niobium (P6_3/mmc, No. 194), (10-10) slab, 9.4 Å thick film; DFT-r2SCAN; density of electronic states g(E) within roughly 0.2 eV on either side of the Fermi level: 1.172 states/eV per atom
MgCd3SeTe3 (P3m1, No. 156), (11-20) slab, 11.3 Å thick film; HISS; ionization potential: 6.24 eV
FeIr7 (I4/mmm, No. 139), platinum substitutional on iron (Pt_Fe), 1-in-4 replacement; PBEsol+DMFT; largest lasting magnetic moment of any d shell in the paramagnetic regime: 1.443 μ_B; largest instantaneous d-electron local moment: 2.274 μ_B
ZrFe12 (Immm, No. 71); vdW-DF-C09; density of electronic states g(E) within roughly 0.4 eV on either side of the Fermi level: 1.110 states/eV per atom; spin polarization near E_F: -1.92 %; largest single-site spin moment (m_max): 2.483 μ_B
W2MoCrN4 (P-6m2, No. 187), (11-20) slab, 7.0 Å thick film; DFT-PBEsol; computed electronic band gap: 0.00 eV
GeSi4 (I-4m2, No. 119), neutral silicon-site vacancy (V_Si) (site 2 of 5), 50 atoms/cell; DFT-r2SCAN; net spin magnetic moment per cell: 1.997 μ_B; largest single-site spin moment (m_max): 0.139 μ_B
zirconium diselenide (P-6m2, No. 187), 2D sheet, thickness 1 layer; rev-vdW-DF2; ionization potential: 6.49 eV; vs lab value: ZrSe2 (P-3m1): ionisation energy 6.12 eV (single crystal, (001) face, photoemission)
Zr2PtGe (P21/m), (010) surface, 7.8 Å film; DFT-HSE06; density of electronic states g(E) within roughly 0.2 eV on either side of the Fermi level: 0.482 states/eV per atom
TaW3SSe7 (Cm, No. 8); r2SCAN+D3(BJ); cell length a: 26.43 Å; length of lattice vector b: 3.318 Å; c-axis length: 5.756 Å; interaxial angle β in the conventional cell: 102.6 degrees
Li2MgMnF6 (R3, No. 146), neutral magnesium-on-manganese antisite (Mg_Mn), 40-atom supercell, referenced to the pure elements; DFT-HSE06 (remark: doubtful: it includes the strain energy of another functional's geometry); energy of formation: -2.36 eV
Ga6AsSb5 (C2), neutral F interstitial, 36-atom cell; DFT (LDA); computed energy of the lowest unoccupied state relative to the highest occupied state: 0.000 eV
Ti3TaC3 (Cmcm, No. 63); PET-OMAD-S (machine-learned potential); enthalpy of formation: -0.83 eV atom⁻¹